Calculated properties

| Crystal | Space group | Case | Method | Remark | Result | observed |
|---|---|---|---|---|---|---|
| ZnSiSbAs | I2₁2₁2₁ | 1:1 superlattice | r2SCAN | - | hole effective mass (harmonic mean over directions) 0.160 m_0 | - |
| Rb₄ZnCdPbSn | Cm | - | GW (G0W0@r²SCAN) | - | calculated electronic band gap 0.8 eV | - |
| LiTlBr₄ | C2/m | - | PET-OMat-S+D3(BJ) (machine-learned potential) | - | bulk modulus 17 GPa | - |
| VWIr₄ | P2/m | 1:1 superlattice | PBEsol | - | calculated electronic band gap 0.0 eV | - |
| ordered Hf₁.₅Zr₁.₅Ru₂Ir | P4/mmm | 1:1 superlattice | SevenNet-0 (machine-learned potential) | - | formation energy -0.8 eV atom⁻¹ | - |
| Y₂CdAg | Fm3̄m | - | PET-OMAD-S (machine-learned potential) | - | formation energy -0.4 eV atom⁻¹ | - |
| AgAu | Pm3̄m | 1:1 superlattice | r2SCAN | - | mass density 14.37 g cm⁻³; average nearest-neighbor distance 2.839 Å; lattice parameter along the a axis 3.278 Å; average distance from Au to its 8 nearest neighbors 2.839 Å; average distance from Ag to its 8 nearest neighbors 2.839 Å | - |
| wurtzite CdSe | - | - | PBEsol+D3(BJ) | - | volume per atom 27 Å3/atom | volume = 28.05 Å³/atom (diffraction) |
| HfAuGa | F4̄3m | - | HLE16 | doubtful | one-third of the trace of the high-frequency dielectric tensor 28.48; long-wavelength index of refraction (isotropic average) 5.337 | - |
| CoPtNiSi₃ | R3m | - | r2SCAN | - | formation energy -0.3 eV atom⁻¹ | - |
| V₂FeRu | Pmma | 2:2 superlattice | PBEsol | - | mass density 8.702 g cm⁻³; average nearest-neighbor distance 2.449 Å; lattice parameter along the a axis 4.135 Å; b-axis lattice constant 2.928 Å; unit-cell edge length c 8.158 Å; average distance from Ru to its 8 nearest neighbors 2.567 Å | - |
| FePtMn₂Ni₄ | Amm2 | - | TM | - | electronic DOS in a window of about ±0.4 eV centered on the Fermi energy 0.870 states/eV per atom; spin polarisation in the vicinity of the Fermi level -23.38 %; largest local spin magnetic moment μ_spin 3.413 μB | - |
| ScCo2AlGa | Cmmm | 1 + 1 superlattice | TASK | - | electronic DOS in a window of about ±0.4 eV centered on the Fermi energy 0.585 states/eV per atom | - |
| Zr₆GeBi₂ | P6̄ | - | PET-MAD-S 1.6 (machine-learned potential) | - | formation energy -0.5 eV atom⁻¹ | - |
| WB₂ | R3̄m | - | r2SCAN | - | volume per atom 9 Å3/atom | WB2 (P6/mmm): volume = 8.03 Å³/atom (diffraction) |
| Ti2Cu3 | I4/mmm | - | HSEsol | - | magnetic moment per atom 0.3 μB/atom | - |
| Ti6AgAu | Pm-3 | 1 + 1 superlattice | HSE12 | - | electronic DOS in a window of about ±0.4 eV centered on the Fermi energy 0.582 states/eV per atom | - |
| ordered K₀.₅Na₀.₅CuTe₀.₅Se₀.₅ | P3m1 | 1:1 superlattice | r2SCAN | - | formation energy -0.7 eV atom⁻¹ | - |
| Sb₂SSe₂ | - | nanosheet, bilayer, parallel stacking, Se over Se | MGGAC | - | calculated electronic band gap 0.9 eV | - |
| SnGeO4 | I-4m2 | 1 + 1 superlattice | PBEsol | - | Γ-point frequency of the computational cell's topmost phonon branch 782.5 1/cm | - |
| Hf₆Ge₂N | P3̄1m | - | rev-vdW-DF2 | - | electronic DOS in a window of about ±0.4 eV centered on the Fermi energy 0.744 states/eV per atom | - |
| NbMoWAl | P4/mmm | 1:1 superlattice | HSE06 | - | bulk modulus 220 GPa | - |
| PtGeTe | P2₁3 | - | r2SCAN | - | formation energy -0.5 eV atom⁻¹ | - |
| chalcopyrite ZnSnAs₂ | I4̄2d | - | PBEsol | - | formation energy -0.1 eV atom⁻¹ | formation enthalpy = -58.6 kJ/mol |
| ordered Ba₀.₅Sr₀.₅Cu₃Si | P4̄m2 | 1:1 superlattice | r2SCAN | - | formation energy -0.2 eV atom⁻¹ | - |
| VMo₂Si₃C₆ | P3m1 | - | HSE06 | doubtful: it includes the strain energy of another functional's geometry | formation energy 0.2 eV atom⁻¹ | - |
| TiVMo₂Se₄Te₄ | P3m1 | 2:2 superlattice | HSE06 | - | largest local spin magnetic moment μ_spin 1.388 μB | - |
| MgZnC2N4 | R-3m | 2 + 2 superlattice | r2SCAN | - | hole effective mass (harmonic mean over directions) 1.608 m_0 | - |
| GaSe | - | sheet, two layers, turned 180°, Se over a deeper Se | LDA | - | E_vac − E_CBM 4.2 eV | - |
| ordered AlAs₀.₅P₀.₅ | P6̄m2 | 3:3 superlattice | PET-MAD-S 1.6 (machine-learned potential) | - | formation energy -0.4 eV atom⁻¹ | - |
| LaGdTa₂O₈ | P1̄ | 2:2 superlattice | MACE-MPA-0 (machine-learned potential) | - | formation energy -3.4 eV atom⁻¹ | - |
| Cs₂Tl₂NiPdSe₄ | Pmm2 | 1:1 superlattice | r²SCAN+rVV10 | - | calculated electronic band gap 0.4 eV | - |